[HSE06 hybrid DFT] CuFe3O6 (Cm, monoclinic): calculated minimum direct energy gap = 1.76 eV
[HSE06 hybrid DFT] BaCu2Te2 (I4/mmm, tetragonal): calculated band gap Eg = 0.81 eV
[r2SCAN+rVV10] RbNbO3 (P4mm, tetragonal): average volume per atom = 13.6 Å^3/atom; vs measured: RbNbO3 (P-1): volume = 17.27 Å³/atom (diffraction)
[r2SCAN meta-GGA] TlRuO3 (Pm-3m, cubic): average volume per atom = 12.2 Å^3/atom
[r2SCAN meta-GGA] PdGaAl (F-43m, cubic): center of gravity of the occupied Pd d-projected DOS = -4.14 eV
[DFT (PBE)] TlCr5Te2Se6 (C2/m, monoclinic): maximum on-site magnetic moment = 2.78 Bohr magnetons, magnetization = 0.00 T, spin polarization ratio at the Fermi energy (absolute value) = 0.0 %, magnetic energy difference ΔE = E_other − EFM (lowest-energy other order) = -0.6 meV per magnetic atom
[DFT (PBEsol)] PaIr2Ga (P6_3/mmc, hexagonal): E_form = -0.71 eV per atom
[r2SCAN meta-GGA] ZrIrGe (Pnma): average volume per atom = 16.8 Å^3/atom